First-principles data

B2 NiMn [Pm-3m] / DFT (PBEsol) / volume 11.8 Å^3/atom [experiment: volume 13.23 Å³/atom (diffraction)]
WMoO6 [Pmn21] / r2SCAN+rVV10 / volume 12.3 Å^3/atom
monoclinic VCo3Li3O8 [#12] / PBE+U / volume 9.0 Å^3/atom
orthorhombic CsGeBr2I [#38] / DFT (r2SCAN) / volume 39.0 Å^3/atom
trigonal AlSbO4 [#152], at 3 GPa / DFT (PBE) / volume 14.6 Å^3/atom
tetragonal Mg [#139] / WC / volume 22.5 Å^3/atom [experiment: Mg (P63/mmc): volume 23.24 Å³/atom (diffraction)]
tetragonal CuPr2S4 [#139] / DFT (PBEsol) / volume 20.1 Å^3/atom
rhombohedral Cd5S3Se2 [#160] / DFT (LDA) / volume 25.4 Å^3/atom
cubic In3La [#221] / PET-OMAD-S (machine-learned potential) / volume 26.0 Å^3/atom
tetragonal Ti2SrBaO6 [#123], biaxially strained by +2.4% in the (100) plane / rigid-ion Morse (force field) / volume 12.7 Å^3/atom
rock-salt HfC [Fm-3m] / DFT (LDA) / volume 12.0 Å^3/atom
Cu3Au-type Zn3Ti, +2% axial strain in the [110] direction / SevenNet-l3i5 (machine-learned potential) / volume 15.2 Å^3/atom [experiment: unstrained Zn3Ti (Pm-3m): volume 15.20 Å³/atom (diffraction)]
rhombohedral AgNaClI [#160], at 2 GPa / PET-OMat-S (machine-learned potential) / volume 25.7 Å^3/atom
NbPb2 [P6222] / DFT (PBE) / volume 23.7 Å^3/atom
wolframite WNiO4, biaxially strained by -0.75% in the (001) plane / DFT (r2SCAN) / volume 10.5 Å^3/atom [experiment: unstrained WNiO4 (P2/c): volume 10.65 Å³/atom (diffraction)]
anatase-type ZrO2 [I41/amd] / DFT (r2SCAN) / volume 14.4 Å^3/atom [experiment: ZrO2 (P21/c): volume 11.88 Å³/atom (diffraction)]
tetragonal GaIn2As3 [#119] / DFT (PBEsol) / volume 26.3 Å^3/atom
trigonal ZnMgAsF [#156], at 2 GPa / SevenNet-0 (machine-learned potential) / volume 20.7 Å^3/atom
trigonal Mo2W2Se3Te5 [#156] / rev-vdW-DF2 / volume 23.4 Å^3/atom
trigonal Se [P3121] / PET-OMAD-S (machine-learned potential) (remark: doubtful: it relaxed to a cell whose proportions differ from the given one's by over 8%) / volume 24.0 Å^3/atom [experiment: volume 26.10 Å³/atom (diffraction)]
WV3C4 [P-3m1] / DFT (PBEsol) / volume 9.4 Å^3/atom
ScGa2B3N6 [Cm] / DFT (PBEsol) / volume 8.9 Å^3/atom
tetragonal PtZrPb3O7 [#107] / DFT (PBE) / volume 15.2 Å^3/atom
tetragonal ZnSn2MgO4 [#129], at 4 GPa / MACE-MPA-0+D3(BJ) (machine-learned potential) / volume 13.7 Å^3/atom
tetragonal NiCoK2F6 [#123], biaxially strained by +1% in the (001) plane / DFT (PBEsol) (remark: doubtful: the cells may be in different spin or electronic states, so their differences needn't come from the stated change) / volume 12.9 Å^3/atom
LuFe2O4 [C2/m] / MACE-MPA-0 (machine-learned potential) / volume 13.1 Å^3/atom [experiment: LuFe2O4 (R-3m): volume 12.34 Å³/atom (diffraction)]
B1 CsCl / MACE-MPA-0 (machine-learned potential) / volume 43.7 Å^3/atom [experiment: volume 43.24 Å³/atom (diffraction)]
triclinic Al3GaIn2P2N4 [#1], biaxially strained by +1.2% in the (001) plane / DFT (PBE) / volume 15.4 Å^3/atom
Ti2TaVSe8 [Cmm2] / DFT (PBEsol) / volume 21.6 Å^3/atom
tetragonal Pb2SSe [#123], biaxially strained by -1.2% in the (110) plane / PBEsol+SOC / volume 26.3 Å^3/atom
B33 ZrNi [Cmcm], at 10 GPa / EAM (force field) (remark: doubtful: it relaxed to a cell whose proportions differ from the given one's by over 8%) / volume 14.8 Å^3/atom [experiment: ZrNi (Cmcm) at ambient pressure: volume 16.65 Å³/atom (diffraction)]
rhombohedral Ga5As3Sb2 [#160] / MACE-MPA-0+D3(BJ) (machine-learned potential) / volume 25.1 Å^3/atom